Simulation summary

ferrielectric copper indium phosphorus sulfide by r²SCAN+rVV10 → largest coupling of a longitudinal thickness vibration 5.2 %, largest longitudinal piezoelectric strain coefficient 11.3 pC/N, largest longitudinal piezoelectric stress coefficient 0.33 C/m², largest transverse coefficient e31,f of a clamped film 0.21 C/m², largest longitudinal piezoelectric voltage coefficient 179.3 mV m/N, largest harvesting figure e31,f²/ε 0.5 GPa
C1 F4 O3 Sc2 [Amm2, No. 38] by HSE06 → volume 14 Å³ per atom
Ca2ZnGa2Si (calcium zinc gallium silicide) [P-6m2, No. 187] by linear response in PBEsol → electron-phonon coupling λ 0.34
Li2RuSi [P4/nmm] by r2SCAN → density 4.55 g/cm³, energy above competing phases -72 meV/atom, cohesive energy 3.99 eV/atom, states at Fermi level 0.26 per eV per atom
Ba2Sn [Pnma] by r²SCAN+rVV10 → mean electron effective mass 0.31 electron masses
Mn4AlB4 (manganese aluminum boride) [Immm, No. 71] by r2SCAN → net magnetic moment 0.0 μB per atom
Mg2SnAs2 (magnesium tin arsenide) [P-3m1, No. 164] by HSE06 → calculated least direct gap 0.37 eV, density 4.44 g/cm³, energy above competing phases 100 meV/atom
Mg2Au intermetallic [Pnma, No. 62] by r2SCAN → net magnetic moment 0.0 μB per atom
Ac2SiO4Se [Pbcm] by HSE06 → net magnetic moment 0.0 μB per atom
Hg6In4Ga intermetallic [P4/mmm, No. 123] by r2SCAN → formation energy 0.0 eV per atom
Cl2 Li5 N1 [R-3m, No. 166] by HSE06 → calculated band gap 3.1 eV
LiZr2In3 [P4/mmm] by PBE → formation energy -0.3 eV per atom
Pb3 Po4 Sn1 [Pm-3m, No. 221] by r2SCAN → volume 36 Å³ per atom
shandite-type Rh3In2S2 by r²SCAN, from the Fermi surface → mean plasma frequency 3.06 eV
VCr2C2 (vanadium chromium carbide) [Cmcm, No. 63] by r2SCAN → net magnetic moment 0.0 μB per atom
Tl2CdInTe5 [Imm2] by r²SCAN+rVV10 → density 6.81 g/cm³, energy above competing phases 60 meV/atom, cohesive energy 2.68 eV/atom, states at Fermi level 0.12 per eV per atom
P1 Se3 Y4 [I4/mmm, No. 139] by r2SCAN → volume 24 Å³ per atom
NaCuO (sodium copper oxide) [I4/mmm, No. 139] by r2SCAN → static dielectric constant 6
Mg2Zr3S6 (magnesium zirconium sulfide) [C2/m, No. 12] by r2SCAN → net magnetic moment 0.1 μB per atom
TiSnO3 [R3m] by r²SCAN+rVV10 → net magnetic moment 0.0 μB per atom
RbH2PO4 (rubidium dihydrogen orthophosphate) [P1, No. 1] by HSE06 → volume 15 Å³ per atom [observed: RbH2PO4 (Fdd2): volume 13.04 Å³/atom (diffraction)]
Cl6 Li2 Se1 [C2, No. 5] by r²SCAN+rVV10 → formation energy -1.2 eV per atom
Li18Cu12P13 [R3], pH: 7 by a Pourbaix diagram (r²SCAN, with tabulated energies of ions and oxides) → driving force to decompose in water at pH 7 and 1.23 V 4.29 eV per atom, share of its atoms other than O and H that dissolve or leave as gas at pH 7 and 1.23 V 72 %, volume of the solids with oxygen that it turns into at pH 7 and 1.23 V, over its own 0.4
Y2Zn3Si (yttrium zinc silicide) [P3m1, No. 156] by r2SCAN → density 5.69 g/cm³, energy above competing phases 36 meV/atom, cohesive energy 3.44 eV/atom, states at Fermi level 0.33 per eV per atom